Calculated properties

theta-Al2O3 (C2/m), -0.5% uniaxial strain along [010]; rigid-ion Morse (force field); cell volume per atom: 8.9 Å³ per atom; vs observed: unstrained Al2O3 (C2/m): volume 9.37 Å³/atom (diffraction)
CoCuAl2 (Pmc21, No. 26); HISS (remark: doubtful); cell volume per atom: 12.1 Å³ per atom
TaNbBi2 (Pmm2, No. 25), +2% biaxial strain in the (010) plane; PET-MAD-S 1.6 (machine-learned potential); cell volume per atom: 23.3 Å³ per atom
NbTaC2 (P4mm, No. 99); PET-OMAD-S (machine-learned potential); cell volume per atom: 11.0 Å³ per atom
CaInO2I (C2/m, No. 12); MACE-MPA-0 (machine-learned potential); cell volume per atom: 21.4 Å³ per atom
CdHgSe2 (Cm, No. 8), -0.75% biaxial strain in the (001) plane; Stillinger-Weber (force field); cell volume per atom: 27.7 Å³ per atom
LiInSb (P-3m1); B1WC; cell volume per atom: 27.0 Å³ per atom
La2W4Pb3SiC2 (I4mm, No. 107); MACE-MPA-0 (machine-learned potential); cell volume per atom: 19.9 Å³ per atom